Calculated properties

Crystal & Space group & System & Functional & Remark & Result & expt. \\
\hline
Ga12PtY4 & Im-3m & Si replacing Ga (12-fold site), 1 in 24 & PET-MAD-S 1.6 (machine-learned potential) & - & substitution energy 0.48 eV & - \\
BaHSeI & Cmc2_1 & - & DFT (PBEsol) & doubtful & CBM effective mass 0.69 m_0 & - \\
SnGa4Sb2Se & I-42m & Bi replacing Sb, 1 in 10 & DFT (r2SCAN) & - & substitution energy 0.49 eV & - \\
Mg15Sc & P-6m2 & neutral H interstitial, 48-atom cell, Sc-rich & PET-OMat-S (machine-learned potential) & - & ΔEf -0.31 eV & - \\
Y6CuBi2 & P31m & neutral Bi interstitial, 27-atom cell & DFT (r2SCAN) & doubtful: two programs disagree under PBEsol & N(E) within ~0.4 eV of EF 0.758 states/eV per atom; M_tot per cell 10.66 μ_B; max. atomic spin moment ms 0.477 μ_B & - \\
CuNiSr2 & - & slab cut parallel to the (10-10) plane, about 7 Å thick (on the ordered crystal's own axes), with Co for the outermost Cu & hybrid DFT (HSE06) & - & work function 2.81 eV & - \\
AlCu6 & R-3m & (11-20) surface plane, 3.9 Å film & DFT (PBEsol) & - & work function 4.58 eV & - \\
Au5CuSn6 & P-31m & (11-20) surface, 3.7 Å film & hybrid DFT (HSE06) & - & calculated band gap 0.00 eV & - \\
CrCsTe2 & C2/m & - & rMS-RPBEl & - & magnetic moment per atom 0.75 Bohr magnetons per atom & - \\
Al3IrFe2 & P4/mmm & - & DFT (r2SCAN) & - & magnetic moment per atom 0.24 Bohr magnetons per atom & - \\
Bi3Sb3Te8 & C2/m & - & AM05 & doubtful: it includes the strain energy of another functional's geometry & formation energy referenced to the Cmmm phases of Bi3Te4 and Sb3Te4 -3.948 meV/atom & - \\
LaMg3Ca2 & P4/mmm & Sr replacing La, 1 in 4 & DFT (r2SCAN) & - & N(E) within ~0.4 eV of EF 0.879 states/eV per atom & - \\
AlCu3Co & I4mm & (110) surface plane, 3.8 Å film & PBEsol+DMFT & - & largest paramagnetic-state d-shell local moment at long times 1.447 μ_B; largest instantaneous d-shell magnetic moment 1.794 μ_B; effective mass enhancement 5.427 & - \\
GaAlAg2STe3 & P1 & - & hybrid DFT (HSE06) & - & calculated band gap 1.78 eV & - \\
CoAl5 & P3m1 & neutral N interstitial, 48-atom cell & DFT (r2SCAN) & - & maximum change in position of a host atom 0.093 Å & - \\
CuCoMgO4 & Imma & neutral Co vacancy, 28-atom cell & HISS & - & calculated largest spacing between adjacent energy levels near the Fermi level 0.667 eV; calculated highest occupied to lowest unoccupied eigenvalue gap 0.667 eV; M_tot per cell 11 μ_B; max. atomic spin moment ms 1.143 μ_B & - \\
Hf2SnS5Se & Cm & - & DFT-LDA & - & CBM effective mass 0.60 m_0 & - \\
Hg2Cd2MgTe5 & R3m & (11-20) surface plane, 4.6 Å film & PET-MAD-S 1.6 (machine-learned potential) & - & E_surf 0.22 J/m2 & - \\
Pd2Se3 & Pbcn & (010) surface, 9.8 Å film & DFT (r2SCAN) & - & mean NN distance 2.473 Å; film thickness (nucleus to nucleus) 9.209 Å; minimum atomic pair distance r_min 2.415 Å & - \\
Y2Cs2S3Te & P3m1 & - & r²SCAN+D3(BJ) & - & harmonic average of the effective mass of holes over crystal directions 0.500 m_0 & - \\
BiBa2SbO6 & R-3 & - & rMS-RPBEl & - & E_f -1.90 eV atom⁻¹ & - \\
Sr2Ag2PBi & P3m1 & (11-20) surface plane, 6.9 Å film & PET-OMAD-S (machine-learned potential) & - & E_surf 0.59 J/m2 & - \\
In2Sc3Y3N8 & R-3m & C replacing N (site 3 of 4), 1 in 24 & sX-LDA & doubtful & calculated largest spacing between adjacent energy levels near the Fermi level 0.534 eV & - \\
Ni4FeHf & R3m & - & DFT (r2SCAN) & - & calculated band gap 0.00 eV & - \\
Co7Rh3 & P-6m2 & - & PET-OMat-S (machine-learned potential) & - & bulk modulus B 182 GPa & - \\
HgCd5S6 & P2 & Cl replacing S (next to 4 Cd), 1 in 12 & DFT (r2SCAN) & - & calculated largest spacing between adjacent energy levels near the Fermi level 1.121 eV; calculated highest occupied to lowest unoccupied eigenvalue gap 0.000 eV & - \\
AlCu2 & P-3m1 & (10-10) surface plane, 10.7 Å film & HISS & - & N(E) within ~0.2 eV of EF 0.260 states/eV per atom & - \\
WC-type TaN & - & - & PET-MAD-S 1.6 (machine-learned potential) & - & bulk modulus B 259 GPa & bulk modulus 369 GPa (powder, synchrotron XRD in a diamond anvil cell to 41 GPa) \\
TaKO3 & Pm-3m & S replacing O, 1 in 24 & DFT (PBEsol) & - & substitution energy 4.61 eV & - \\
W3TaSe6Te2 & P3m1 & P replacing Se (site 6 of 6), 1 in 18 & rVV10 & - & N(E) within ~0.4 eV of EF 0.357 states/eV per atom & - \\
InLaCa2Se2S2 & P2/m & - & MS1 & - & atomic volume 27.5 Å³/atom & - \\
MoTiS4 & Cm & - & r²SCAN+D3(BJ) & - & a-axis lattice constant 12.10 Å; b 3.242 Å; c-axis length 11.30 Å; density 4.128 g/cm^3; mean NN distance 2.401 Å; ∠(a, c) of the conventional cell 99.04 deg & - \\